r²SCAN predicts that Ga3NP2 [Cc] has a volume of 16.8 Å³ per atom.
GGA-PBE predicts that HfNbSi [Pnma] has a volume of 17.8 Å³ per atom.
GGA-PBE predicts that CsNiP3O9 [R3] has a volume of 16.5 Å³ per atom.
rigid-ion Morse (force field) gives CaO6SrTi2 [Cmmm] (+1% (001) biaxial strain) a volume of 11.8 Å³ per atom.
GGA-PBE predicts that LuTiSO6 [P312] has a volume of 11.0 Å³ per atom.
Experiment gives GaN (P63mc) a volume of 11.52 Å³/atom (diffraction). GFN1-xTB (tight binding) predicts that GaN [R-3m] has a volume of 14.2 Å³ per atom.
RPBE predicts that AgBS2 [I-42d] has a volume of 16.9 Å³ per atom.
PBE+D3(BJ) gives WMoTe4 [P21/m] (+3.6% uniaxial strain along [100]) a volume of 24.6 Å³ per atom.